Computed values

At the HSE06+D3(BJ) level, ZrS2 [Cmc21] shows a mean atomic volume of 22 Å3/atom.
According to MACE-MPA-0 (machine-learned potential), AlB2-type ZrB2 [P6/mmm] has a mean atomic volume of 10 Å3/atom. In experiments on it, the volume is 10.18 Å³/atom (diffraction).
According to r2SCAN, NiAs-type SnCu [P63/mmc] has a mean atomic volume of 19 Å3/atom. Measurements on it find a volume of 19.33 Å³/atom (diffraction).
According to MACE-MPA-0 (machine-learned potential), hexagonal GaTiB [P-6m2, hexagonal] (+0.5% biaxial strain in the (0001) plane) has a mean atomic volume of 12 Å3/atom.